Within HSE03, MoRu8 in I4/mmm is found to have a V/N of 14 Å³/atom. TiAl3-type Pd<sub>3</sub>In was studied in PBEsol, where its V/N equals 16 Å³/atom. Within PET-OMAD-S (machine-learned potential), cadmium silicide (Cd<sub>2</sub>Si) in Fm-3m is found to have a V/N of 21 Å³/atom. Within r2SCAN, AuAg in I41/amd (started as I41/amd) is found to have a V/N of 17 Å³/atom. Within PBEsol, the Ru-Rh-Al compound Ru<sub>3</sub>RhAl<sub>4</sub> in Cmmm is found to have a V/N of 13 Å³/atom. Sb<sub>2</sub>GaP<sub>2</sub>As in I4mm was studied in r2SCAN, where its V/N equals 22 Å³/atom. Ba<sub>3</sub>Sr<sub>3</sub>Pb<sub>2</sub>SbGe<sub>3</sub> in C2 ((010) in-plane biaxial strain of -1%) was studied in r2SCAN, where its V/N equals 34 Å³/atom. the Hf-Zr-Mn compound HfZr<sub>2</sub>Mn<sub>3</sub> in P-3m1 (FM spin arrangement) was studied in r2SCAN, where its V/N equals 18 Å³/atom. Within PBEsol, lanthanum ruthenium lead silicide (LaRuPbSi) in P2<sub>1</sub>/m is found to have a V/N of 22 Å³/atom. CIN in R3m (pressurized to 2 GPa) was studied in r²SCAN+D3(BJ)-ATM+SOC, where its V/N equals 22 Å³/atom. zirconium ruthenium silicide (ZrRuSi) in P4/nmm was studied in r2SCAN, where its V/N equals 17 Å³/atom. When ZrRuSi (P-62m) is measured, the volume is 15.78 Å³/atom (diffraction). Within PET-OMat-S (machine-learned potential), NdMgPO in R-3m is found to have a V/N of 19 Å³/atom.